According to DFT (PBEsol), InGaN2 (space group R3m) has a minimum optical phonon frequency ω_min at the Γ point (imaginary modes negative) of 102.9 cm-1. At the DFT-LDA level, cubic BaTiO3 (space group Pm-3m, cubic) shows a bulk modulus K of 195 GPa. When BaTiO3 (Pm-3m) is measured, the bulk modulus is 200 GPa (cubic perovskite). At the rev-vdW-DF2 level, Ge2Sc2Se5 (space group P-3m1, trigonal) (on the lattice of Ge2Ga2Se5) shows an average nearest-neighbor distance ⟨dNN⟩ of 2.689 Å and a ⟨dNN⟩ (Sc site, 3-fold coordination) of 2.593 Å. At the MACE-MPA-0 (machine-learned potential) level, CuZn (space group R-3m, rhombohedral) (+2.25% biaxial strain in the (0001) plane) shows a volume per atom of 13.5 A^3/atom. When unstrained CuZn (Pm-3m) is measured, the volume is 12.77 Å³/atom (diffraction). According to PBE+U, Cs2NaCr3F12 (space group R-3m) has an enthalpy of formation of -3.12 eV/atom. According to HSE06@PBE, Al4Br7 (space group R-3m) (on the lattice of In4Br7) has a calculated min. direct gap of 3.141 eV. At the r2SCAN meta-GGA level, ordered Si0.5Ge0.25Sn0.25 (space group P-4m2, tetragonal) (-3% uniaxial strain along [001]) (remark: without LO-TO splitting) shows a highest Γ-point phonon frequency of 384 cm-1. According to PBE+D3(BJ), ordered HfS1.25Se0.75 (space group P3m1, trigonal) has a mass per unit volume of 6.792 g/cm³, an average nearest-neighbor distance ⟨dNN⟩ of 2.585 Å, a length of lattice vector a of 3.650 Å, a unit-cell parameter c of 23.54 Å and a ⟨dNN⟩ (Hf site, 6-fold coordination) of 2.591 Å. According to PBE0, ordered GaTe0.25Se0.25S0.5 (space group P3m1, trigonal) (-3% biaxial strain in the (0001) plane, other dimensions held) has a calculated min. direct gap of 1.755 eV. At the DFT (PBEsol) level, shandite-type Ni3Sn2S2 (at 5 GPa) shows a length of lattice vector a of 5.310 Å, a unit-cell parameter c of 12.89 Å, a mass per unit volume of 7.556 g/cm³, an average nearest-neighbor distance ⟨dNN⟩ of 2.299 Å, a shortest S–neighbor distance in the first coordination shell of 2.160 Å and a longest S–X distance (X = first-shell neighbor) of 2.160 Å. In experiments on Ni3Sn2S2 (rhombohedral, R-3m) at ambient pressure, the density is 6.97 g/cm³ (calculated from X-ray cell). In experiments on Ni3Sn2S2 (shandite, rhombohedral, R-3m) at ambient pressure, a = 5.468, c = 13.192 Å (293 K, hexagonal setting, powder XRD). According to vdW-DF-cx, NiMo (space group Pm-3m, cubic) has a volume per atom of 13.0 A^3/atom. According to DFT (PBE), NaAu3Se2 (space group P-3m1, trigonal) has a calculated Eg of 0.85 eV. According to DFT-LDA, AgCo2Ni (space group P4mm, tetragonal) has a magnetization M of 0.93 μB per atom. At the DFT (PBE) level, TaCrN2 (space group Imm2, orthorhombic) shows a mass per unit volume of 11.16 g/cm³, an average nearest-neighbor distance ⟨dNN⟩ of 2.120 Å, a length of lattice vector a of 2.892 Å, a lattice constant b of 5.501 Å, a unit-cell parameter c of 4.878 Å and a ⟨dNN⟩ (Cr site, 6-fold coordination) of 2.147 Å. At the r2SCAN meta-GGA level, HfAg5Sn2 (space group Pmm2) shows a D(E) averaged from about 0.2 eV below to about 0.2 eV above EF of 0.379 states/eV per atom. At the GFN1-xTB (tight binding) level, AlB3N4 (space group R3m, rhombohedral) shows a volume per atom of 7.2 A^3/atom. According to r2SCAN meta-GGA, Cs6OCl4 (space group R-3c, rhombohedral) (-1% uniaxial strain along [0001]) has a volume per atom of 38.9 A^3/atom. When unstrained Cs6OCl4 (R-3c) is measured, the volume is 38.18 Å³/atom (diffraction). According to revPBE, FeSi (space group P6/mmm) (remark: doubtful: it includes the strain energy of another functional's geometry) has an energy relative to the P213 phase of 188.3 meV/atom. According to DFT-LDA, Sb2SeTe2 (space group R-3m) (on the lattice of Ga2SeTe2) (remark: doubtful) has a D(E) averaged from about 0.2 eV below to about 0.2 eV above EF of 0.051 states/eV per atom. According to DFT-LDA, Ag2NiSn (space group P4/nmm, tetragonal) has a D(E) averaged from about 0.2 eV below to about 0.2 eV above EF of 0.444 states/eV per atom. At the DFT (PBEsol) level, Zr2TiC (space group P63/mmc, hexagonal) (-0.8% biaxial strain in the (0001) plane) shows a relative change in the (0001) interplanar spacing of 0.579 %. At the HSE06@PBE level, β-Li3N shows a calculated min. direct gap of 3.367 eV. According to PET-MAD-S 1.6 (machine-learned potential), Li2YTe2F (space group Cmmm, orthorhombic) has a Hill shear modulus of 23.88 GPa, a Hill Young's modulus EH of 60.39 GPa, a νH of 0.264, a longitudinal acoustic velocity (polycrystalline average) of 4.380 km/s, a transverse acoustic velocity vT in polycrystalline form of 2.479 km/s and a Debye temperature from elastic constants of 274.1 K. At the DFT (PBEsol) level, α-BiNbO4 (+3% shear strain between [100] and [010]) shows an average nearest-neighbor distance ⟨dNN⟩ of 1.949 Å, a shortest Bi–neighbor distance in the first coordination shell of 2.143 Å and a longest Bi–X distance (X = first-shell neighbor) of 2.322 Å. At the r2SCAN meta-GGA level, Sc4Al3N7 (space group R-3m, rhombohedral) (-1% biaxial strain in the (0001) plane) shows a relative change in the (0001) interplanar spacing of 0.340 %. At the DFT (PBEsol) level, Fe2Co4CdSi (space group R-3m, rhombohedral) (on the lattice of Fe2Co4ZnSi) shows a highest spin moment of any atom of 2.682 Bohr magnetons. At the PBE+D3(BJ) level, ordered W0.5Mo0.5SSe (space group Cm, monoclinic) (+1.2% uniaxial strain along [001]) shows a volume per atom of 18.6 A^3/atom. According to MACE-MPA-0 (machine-learned potential), Ti4Y2O9 (space group R3) has a volume per atom of 11.4 A^3/atom. At the rVV10 level, MoReS4 (space group P-6m2, hexagonal) shows a mass per unit volume of 6.138 g/cm³, an average nearest-neighbor distance ⟨dNN⟩ of 2.431 Å, a length of lattice vector a of 3.240 Å, a unit-cell parameter c of 12.21 Å and a ⟨dNN⟩ (S site, 3-fold coordination) of 2.431 Å. At the PBE+D3(BJ) level, CdGeN2 (space group R3m, rhombohedral) shows a volume per atom of 13.7 A^3/atom. According to DFT (PBE), TiLi2Al (space group Fm-3m, cubic) has a volume per atom of 14.9 A^3/atom. According to DFT-LDA, Hf2TiS3Se3 (space group P3m1, trigonal) has an enthalpy of formation of -1.43 eV/atom.